Task: estimate the rVV10 result for ScPbPBr2 in P-6m2 (at 1.5 GPa).
Answer: lowest optical phonon at the zone centre (negative if imaginary) -112.4 cm⁻¹

Task: estimate the rSCAN result for AuZnAl in F-43m.
Answer: density of states within about 0.2 eV of the Fermi level 0.327 states/eV per atom and mean Fermi velocity 12.50 10⁵ m/s

Q: What does GGA-PBEsol give for In2NSb in R3m (+1.5% uniaxial strain along [11-20], other dimensions held)?
A: The density of states within about 0.2 eV of the Fermi level is 0.349 states/eV per atom, the energy relative to the unstrained cell is 0.999 meV/atom and the uniaxial stress, positive in tension is 1.101 GPa.

Q: What does GGA-PBEsol give for BaSrZr2O6 in Imm2 (at 4 GPa)?
A: The volume is 13.8 Å³/atom.

Task: estimate the PET-OMAD-S (machine-learned potential) result for PbGe3 in P3m1.
Answer: elastic constant C44 12.75 GPa, Poisson's ratio (Hill average) 0.325, longitudinal speed of sound in a polycrystal 3.302 km/s, transverse speed of sound in a polycrystal 1.683 km/s and elastic Debye temperature 186.7 K

Task: estimate the PBE+U result for Sr4LaV5O15 in C2/m.
Answer: volume 12.1 Å³/atom

Q: What does r²SCAN give for Nb3Au in Pm-3n (-2% uniaxial strain along [111])?
A: The energy relative to the unstrained cell is 2.654 meV/atom and the uniaxial stress, positive in tension is -2.555 GPa.

Task: estimate the PBE+D3(BJ) result for AlBNP in P-6m2 (+2% uniaxial strain along [11-20]).
Answer: lattice constant c 6.501 Å, density 2.420 g/cm³, mean distance to the nearest neighbour 1.826 Å, shortest distance from N to its first shell of neighbours 1.829 Å, longest distance from N to its first shell of neighbours 1.837 Å and mean transverse strain -0.377 %

Q: What does GGA-PBEsol give for GeSi2O6 in C2 (+1.6% uniaxial strain along [100])?
A: The longest distance from O to its first shell of neighbours is 1.745 Å and the mean transverse strain is -0.334 %.

Q: What does GGA-PBEsol give for K5CuSb2 in R-3m (-1.2% biaxial strain in the (0001) plane)?
A: The lattice constant a is 5.819 Å, the lattice constant c is 27.91 Å, the density is 3.058 g/cm³, the mean distance to the nearest neighbour is 3.111 Å, the shortest distance from Cu to its first shell of neighbours is 2.469 Å and the longest distance from Cu to its first shell of neighbours is 2.469 Å.

Task: estimate the r²SCAN result for Co2NiSi6 in P-3m1.
Answer: density of states within about 0.2 eV of the Fermi level 0.212 states/eV per atom

Task: estimate the rev-vdW-DF2 result for BN in P-6m2.
Answer: computed smallest direct gap 4.400 eV
Measurements on BN (hexagonal (layered), P63/mmc) find a smallest direct gap of 6.42 eV (film, 300 K, photocurrent excitation spectroscopy).

Task: estimate the GGA-PBE result for TiSi3O8 in C2/m (on the lattice of GeSi3O8).
Answer: computed band gap 1.83 eV

Q: What does GGA-PBE give for Tl2Ga2S3Se in Pm?
A: The formation energy is -0.34 eV/atom.

Q: What does GGA-PBEsol give for NbAl3 in I4/mmm (on the lattice of MoAl3)?
A: The mean distance to the nearest neighbour is 2.670 Å and the mean distance from the Nb site to its 12 nearest neighbours is 2.762 Å.

Q: What does GGA-PBEsol give for CdHgCu2S4 in P3m1?
A: The formation energy is -0.25 eV/atom.

Q: What does SevenNet-l3i5 (machine-learned potential) give for cubic ZrOS?
A: The lowest optical phonon at the zone centre (negative if imaginary) is 116.2 cm⁻¹.

Q: What does GGA-PBEsol give for Cd2HgZnS4 in P3m1 (P3m1 order with 10% unlike pairs)?
A: The density is 5.456 g/cm³, the mean distance to the nearest neighbour is 2.457 Å, the lattice constant a is 4.043 Å and the lattice constant c is 26.62 Å.

Q: What does r²SCAN give for TiGeSiO6 in P2?
A: The mean electron effective mass is 3.22 m_e.

Task: estimate the MACE-MPA-0+D3(BJ) (machine-learned potential) result for ZrSiS in P4/nmm.
Answer: volume 16.3 Å³/atom
Measurements on it find a volume of 16.86 Å³/atom (diffraction).

Q: What does WC give for NbSiC2 in P3m1 (remark: doubtful: it includes the strain energy of another functional's geometry)?
A: The formation energy is -0.01 eV/atom.

Q: What does PET-OMat-S (machine-learned potential) give for La4CdOS6 in P63mc?
A: The bulk modulus is 67 GPa.

Q: What does MACE-MPA-0+D3(BJ) (machine-learned potential) give for Mg2CdZnO4 in P3m1 (P3m1 order with 20% unlike pairs)?
A: The volume is 13.0 Å³/atom.

Task: estimate the GGA-PBEsol result for ScZrRu3Ni3 in P-4m2 (+0.8% uniaxial strain along [110]).
Answer: mean transverse strain -0.256 %